Calculated properties

InMnCuTe3 [Cm]
functional: r2SCAN+rVV10 shifted to the HSE06 gap
refractive index at long wavelengths: 2.97
electronic permittivity: 8.83
refractive index at 589 nm: 3.57
birefringence at long wavelengths: 0.099
birefringence at 589 nm: 0.482
onset of direct absorption at 1 per μm: 1.64 eV

SnCu2F8 [C2/m]
functional: r2SCAN shifted to the HSE06 gap
refractive index at long wavelengths: 1.52
electronic permittivity: 2.30
refractive index at 589 nm: 1.53
birefringence at long wavelengths: 0.034
birefringence at 589 nm: 0.029
Abbe number: 46

UPb2Ag2S6 [C2/m]
functional: r2SCAN+rVV10 shifted to the HSE06 gap
refractive index at long wavelengths: 2.87
electronic permittivity: 8.25
refractive index at 589 nm: 3.44
birefringence at long wavelengths: 0.245
birefringence at 589 nm: 0.335
onset of direct absorption at 1 per μm: 1.90 eV

CuPF7 [Imma]
functional: r2SCAN shifted to the HSE06 gap
refractive index at long wavelengths: 1.38
electronic permittivity: 1.90
refractive index at 589 nm: 1.39
birefringence at long wavelengths: 0.056
birefringence at 589 nm: 0.061
Abbe number: 83

Rb2Cr2UO10 [P-1]
functional: r2SCAN shifted to the HSE06 gap with spin–orbit coupling
refractive index at long wavelengths: 1.87
electronic permittivity: 3.51
refractive index at 589 nm: 1.93
birefringence at long wavelengths: 0.085
birefringence at 589 nm: 0.096
Abbe number: 20

CoYB2 [Pnma]
functional: r2SCAN shifted to the HSE06 gap
refractive index at long wavelengths: 4.90
electronic permittivity: 24.0
refractive index at 589 nm: 4.82
birefringence at long wavelengths: 0.285
birefringence at 589 nm: 0.697
onset of direct absorption at 1 per μm: 0.95 eV

SnZrMn2O6 [R3]
functional: r2SCAN+U shifted to the HSE06 gap
refractive index at long wavelengths: 2.01
electronic permittivity: 4.06
refractive index at 589 nm: 2.06
birefringence at long wavelengths: 0.041
birefringence at 589 nm: 0.045
Abbe number: 32

HfInCuSe4 [Imma]
functional: r2SCAN shifted to the HSE06 gap
refractive index at long wavelengths: 3.21
electronic permittivity: 10.3
refractive index at 589 nm: 3.71
birefringence at long wavelengths: 0.291
birefringence at 589 nm: 0.485
onset of direct absorption at 1 per μm: 0.92 eV

GaBiSe3 [Ama2]
functional: r2SCAN shifted to the HSE06 gap with spin–orbit coupling
refractive index at long wavelengths: 3.12
electronic permittivity: 9.75
refractive index at 589 nm: 4.11
birefringence at long wavelengths: 0.080
birefringence at 589 nm: 0.374
onset of direct absorption at 1 per μm: 1.78 eV

Cs2CrN5O15 [P3221]
functional: r2SCAN+U shifted to the HSE06 gap
refractive index at long wavelengths: 1.63
electronic permittivity: 2.65
refractive index at 589 nm: 1.65
birefringence at long wavelengths: 0.094
birefringence at 589 nm: 0.101
Abbe number: 34

K2Ti2S5 [C2/c]
functional: r2SCAN shifted to the HSE06 gap
refractive index at long wavelengths: 2.49
electronic permittivity: 6.18
refractive index at 589 nm: 2.89
birefringence at long wavelengths: 0.166
birefringence at 589 nm: 0.349
onset of direct absorption at 1 per μm: 2.42 eV

ZrLiKTe3 [P21/m]
functional: r2SCAN+rVV10 shifted to the HSE06 gap
refractive index at long wavelengths: 2.95
electronic permittivity: 8.70
refractive index at 589 nm: 3.54
birefringence at long wavelengths: 0.603
birefringence at 589 nm: 0.903
onset of direct absorption at 1 per μm: 1.10 eV

FeMnLiF6 [P321]
functional: r2SCAN+U shifted to the HSE06 gap
refractive index at long wavelengths: 1.61
electronic permittivity: 2.59
refractive index at 589 nm: 1.67
birefringence at long wavelengths: 0.016
birefringence at 589 nm: 0.027
Abbe number: 10

Al7Mg3Si4O22 [Amm2]
functional: r2SCAN shifted to the HSE06 gap
refractive index at long wavelengths: 1.61
electronic permittivity: 2.58
refractive index at 589 nm: 1.62
birefringence at long wavelengths: 0.011
birefringence at 589 nm: 0.012
Abbe number: 81

cubic CdKF3
functional: r2SCAN shifted to the HSE06 gap
refractive index at long wavelengths: 1.46
electronic permittivity: 2.14
refractive index at 589 nm: 1.47
Abbe number: 73
onset of direct absorption at 1 per μm: 7.07 eV
calculated onset above band gap: 1.96 eV
measured: CdKF3 (Pnma): refractive index = 1.46 (at 589 nm)

CuInI4 [I-4]
functional: r2SCAN+rVV10 shifted to the HSE06 gap
refractive index at long wavelengths: 2.21
electronic permittivity: 4.87
refractive index at 589 nm: 2.38
birefringence at long wavelengths: 0.031
birefringence at 589 nm: 0.065
onset of direct absorption at 1 per μm: 2.45 eV

C14H12FNO2 [Pc]
functional: r2SCAN+rVV10 shifted to the HSE06 gap
refractive index at long wavelengths: 1.85
electronic permittivity: 3.44
refractive index at 589 nm: 1.95
birefringence at long wavelengths: 0.595
birefringence at 589 nm: 0.762
onset of direct absorption at 1 per μm: 3.66 eV

NaKTeCl6 [P312]
functional: r2SCAN shifted to the HSE06 gap with spin–orbit coupling
refractive index at long wavelengths: 1.91
electronic permittivity: 3.65
refractive index at 589 nm: 2.01
birefringence at long wavelengths: 0.009
birefringence at 589 nm: 0.012
Abbe number: 11

double perovskite MgPb2TeO6 [R-3]
functional: r2SCAN shifted to the HSE06 gap
refractive index at long wavelengths: 2.21
electronic permittivity: 4.88
refractive index at 589 nm: 2.27
birefringence at long wavelengths: 0.001
birefringence at 589 nm: 0.002
Abbe number: 26

EuK2IO6 [Fm-3m]
functional: r2SCAN shifted to the HSE06 gap
refractive index at long wavelengths: 1.84
electronic permittivity: 3.37
refractive index at 589 nm: 1.90
Abbe number: 11
onset of direct absorption at 1 per μm: 3.00 eV
calculated onset above band gap: 0.23 eV

TlHgAt [P4/nmm]
functional: r2SCAN+rVV10 shifted to the HSE06 gap
refractive index at long wavelengths: 3.21
electronic permittivity: 10.3
refractive index at 589 nm: 4.37
birefringence at long wavelengths: 0.018
birefringence at 589 nm: 0.062
onset of direct absorption at 1 per μm: 1.85 eV

ZrLa3Cs3Se8 [R-3m]
functional: r2SCAN+rVV10 shifted to the HSE06 gap
refractive index at long wavelengths: 2.30
electronic permittivity: 5.28
refractive index at 589 nm: 2.51
birefringence at long wavelengths: 0.151
birefringence at 589 nm: 0.232
onset of direct absorption at 1 per μm: 2.73 eV

CuZnS2O8 [C2/m]
functional: r2SCAN shifted to the HSE06 gap
refractive index at long wavelengths: 1.71
electronic permittivity: 2.94
refractive index at 589 nm: 1.74
birefringence at long wavelengths: 0.058
birefringence at 589 nm: 0.069
Abbe number: 35

PmCeRb2S4 [P2/m]
functional: r2SCAN+rVV10 shifted to the HSE06 gap
refractive index at long wavelengths: 2.00
electronic permittivity: 4.00
refractive index at 589 nm: 2.05
birefringence at long wavelengths: 0.088
birefringence at 589 nm: 0.103
Abbe number: 24

CrB2F8 [C2/m]
functional: r2SCAN+U+rVV10 shifted to the HSE06 gap
refractive index at long wavelengths: 1.39
electronic permittivity: 1.93
refractive index at 589 nm: 1.39
birefringence at long wavelengths: 0.027
birefringence at 589 nm: 0.028
Abbe number: 120

CsLaNb2O7 [P4/mmm]
functional: r2SCAN shifted to the HSE06 gap
refractive index at long wavelengths: 2.04
electronic permittivity: 4.15
refractive index at 589 nm: 2.09
birefringence at long wavelengths: 0.045
birefringence at 589 nm: 0.039
Abbe number: 30

TiRb2Se3 [P-1]
functional: r2SCAN+rVV10 shifted to the HSE06 gap
refractive index at long wavelengths: 2.13
electronic permittivity: 4.53
refractive index at 589 nm: 2.36
birefringence at long wavelengths: 0.226
birefringence at 589 nm: 0.278
onset of direct absorption at 1 per μm: 2.24 eV

K5AtO6 [C2/m]
functional: r2SCAN shifted to the HSE06 gap
refractive index at long wavelengths: 1.75
electronic permittivity: 3.06
refractive index at 589 nm: 1.80
birefringence at long wavelengths: 0.011
birefringence at 589 nm: 0.014
onset of direct absorption at 1 per μm: 3.18 eV

GeIrSe [P21/c]
functional: r2SCAN shifted to the HSE06 gap
refractive index at long wavelengths: 3.85
electronic permittivity: 14.8
refractive index at 589 nm: 4.83
birefringence at long wavelengths: 0.324
birefringence at 589 nm: 0.717
onset of direct absorption at 1 per μm: 1.66 eV

Na2Co(SeO4)2·2H2O [P-1]
functional: r2SCAN+U shifted to the HSE06 gap
refractive index at long wavelengths: 1.69
electronic permittivity: 2.84
refractive index at 589 nm: 1.71
birefringence at long wavelengths: 0.023
birefringence at 589 nm: 0.021
Abbe number: 47

leiteite ZnAs2O4
functional: r2SCAN+rVV10 shifted to the HSE06 gap
refractive index at long wavelengths: 1.95
electronic permittivity: 3.78
refractive index at 589 nm: 1.99
birefringence at long wavelengths: 0.072
birefringence at 589 nm: 0.079
Abbe number: 30
measured: refractive index = 1.98 (leiteite, single crystal, at 589 nm, greatest principal value)

4H-MnSrO3
functional: r2SCAN+U shifted to the HSE06 gap
refractive index at long wavelengths: 2.28
electronic permittivity: 5.22
refractive index at 589 nm: 2.40
birefringence at long wavelengths: 0.130
birefringence at 589 nm: 0.158
Abbe number: 14
measured: MnSrO3 (cubic perovskite, Pm-3m): electronic permittivity = 7.6 (ceramic, 300 K, infrared reflectivity above the phonon frequencies)